Calculated properties

| compound | space group | case | experimental value | functional | work function [eV] |
|---|---|---|---|---|---|
| BaPdGe3(100) slab | I4mm, no. 107 | d_slab = 6.8 Å | - | optB88-vdW | 3.75 |
| La2In(001) slab | Pnma, no. 62 | d_slab = 4.9 Å | - | DFT-PBEsol | 3.18 |
| Sc5Ru4Rh(110) slab | P4/mmm, no. 123 | d_slab = 6.7 Å | - | r²SCAN+SOC | 4.24 |
| 1T-PdSe2 | P-3m1, no. 164 | isolated sheet, N = 4 layers | PdSe2 (puckered pentagonal layered, Pbca): work function = 4.88 eV (film, 20 layers, Kelvin probe force microscopy) | r²SCAN+rVV10 | 5.35 |
| Nb2Mo3(110) slab | P4/mmm, no. 123 | d_slab = 6.7 Å | - | DFT-PBEsol | 4.70 |
| Ti2GaN | - | (11-20) surface slab, with a thickness of about 9 Å, orientation given in the ordered crystal's own axes | - | DFT-r2SCAN | 3.23 |
| Nb2B3(001) slab | Cmcm, no. 63 | d_slab = 7.8 Å | - | DFT-r2SCAN | 4.11 |
| Ba2PtSi(010) slab | Amm2, no. 38 | d_slab = 10.1 Å | - | DFT-r2SCAN | 2.65 |
| Cd5S4Se | R-3m | (11-20) surface, 5.8 Å film | - | DFT-HSE06 | 5.14 |
| Ir | R-3m | (11-20) surface, 10.8 Å film | Ir (phase not stated): work function = 5.4 eV (zero-temperature intercept of linear fit in T) | DFT-PBEsol | 5.05 |
| Y3AsS2 | P-3m1 | (11-20) surface, 3.9 Å film | - | HSE12 | 2.66 |
| Ta3Mo(010) slab | P2_1/m, no. 11 | d_slab = 6.9 Å | - | r²SCAN+D3(BJ)+SOC | 4.80 |
| FeCoPd4(101) slab | P4/mmm, no. 123 | d_slab = 10.5 Å | - | DFT-r2SCAN | 4.48 |
| Sc3GeS2 | P-3m1 | (11-20) surface, 5.6 Å film | - | r²SCAN+SOC | 3.73 |
| Au3In2Sb(010) slab | Cmcm, no. 63 | d_slab = 11.1 Å | - | DFT-r2SCAN | 4.28 |
| MgSc2Br6 | C2/m | sheet, 3 layers | - | r²SCAN+D3(BJ) | 3.64 |